KCu2PSe4 (space group I222) by MGGAC → theoretical lowest direct bandgap 0.754 eV
KMnCl3 (space group Pm-3m), -3% biaxial strain in the (111) plane by DFT-r2SCAN (remark: doubtful) → average electron effective mass 5.59 m₀
tetragonal RbBaCl3 (space group P4/mbm) by DFT-PBEsol → ΔE_f -2.29 eV per atom
tetragonal Ag2FeCuAs2O8 (space group P-4) by DFT-PBEsol → compression modulus 60 GPa
epsilon-molybdic anhydride, +1.5% shear deformation between [100] and [010] by rev-vdW-DF2 (remark: doubtful) → directional harmonic mean hole mass ⟨1/m_h*⟩⁻¹ 1.742 m₀
trigonal LaLuGeN2O2 (space group P3m1) by DFT-PBEsol → ΔE_f -1.79 eV per atom
orthorhombic Ba3CdO4 (space group Cmmm) by DFT-r2SCAN → theoretical lowest direct bandgap 2.140 eV
tetragonal CaPtGa6 (space group P4/mmm) by vdW-DF-C09 (remark: doubtful: it includes the strain energy of another functional's geometry) → ΔE_f -0.46 eV per atom
tetragonal UBiTe (space group P4/nmm) by DFT-r2SCAN → average DOS within approximately ±0.2 eV of the Fermi level 0.742 states/eV per atom, spin polarization ratio near the Fermi energy 78.08 %, largest local spin magnetic moment μ_spin 2.721 μ_B
2H-tungsten(IV) sulfide (space group P63/mmc) by rVV10 → theoretical lowest direct bandgap 1.698 eV [measured: smallest direct gap = 1.97 eV (spectroscopic ellipsometry)]
hexagonal BaRh3Ge2 (space group P6/mmm) by DFT-PBEsol → ΔE_f -0.69 eV per atom
monoclinic Sr2Li2TiSe5 (space group C2/m) by DFT-HSE06 → theoretical E_g 0.97 eV
triclinic Sn4SiCGe4 (space group P1), -0.5% (001) biaxial strain by DFT-r2SCAN → unit-cell parameter a 5.756 Å, cell parameter along the b axis 6.954 Å, cell parameter along the c axis 7.078 Å, volumetric mass density 5.632 g/cm^3, mean distance to the closest neighbouring atom 2.301 Å, min. Ge–1NN distance 2.409 Å
cubic Cr6PdGa (space group Pm-3) by LAK (remark: doubtful: a missing or small moment may come from starting with too little spin, or none) → average DOS within approximately ±0.2 eV of the Fermi level 0.947 states/eV per atom
trigonal ordered TaW4.5Mo0.5 (space group P-3m1), -0.8% (11-20) biaxial strain by EAM (force field) → mean atomic volume 16.0 Å3/atom
monoclinic AgCNS, +6.75% shear deformation between [100] and [010] by vdW-DF-cx → theoretical E_g 2.47 eV [measured: AgCNS (C2/c): band gap = 3.4 eV (powder, nanostructure, diffuse reflectance)]